With MVS, we obtain for WYAs₃ (space group P2₁/m) ((001) biaxial strain, ε_∥ = -1.5%, ε_⊥ = 0) a calculated minimum direct energy gap of 0.218 eV.

Calculations on RhBaO₆Br (space group P312) with revM11 yield a calculated minimum direct energy gap of 7.718 eV.

Calculations on rhombohedral zinc germanate (-2% [0001] uniaxial strain) with r2SCAN yield a calculated minimum direct energy gap of 2.737 eV. In the lab, unstrained Zn2GeO4 (R-3) shows a band gap of 4.4 eV (powder, diffuse reflectance).

With HSE06, we obtain for MgBa₂Se₂F₂ (space group P4̄m2) a calculated minimum direct energy gap of 3.627 eV.

Calculations on pyrite-type SnO2 (space group Pa-3) (+3.38% shear strain between [110] and [001]) with r2SCAN yield a calculated minimum direct energy gap of 1.562 eV. As measured, unstrained SnO2 (rutile, P42/mnm) has a band gap of 3.59 eV.

Calculations on ordered PbS₀.₂₅Se₀.₅Te₀.₂₅ (space group P4/mmm) with r2SCAN yield a calculated minimum direct energy gap of 0.391 eV.

Calculations on Ruddlesden-Popper Sr2TiO4 (space group I4/mmm) (+1.5% biaxial strain in the (001) plane, other dimensions held) with r²SCANh yield a calculated minimum direct energy gap of 3.343 eV.

With r2SCAN, we obtain for Si₃Ge₄ (space group C2/m) (at 2 GPa) a calculated minimum direct energy gap of 1.184 eV.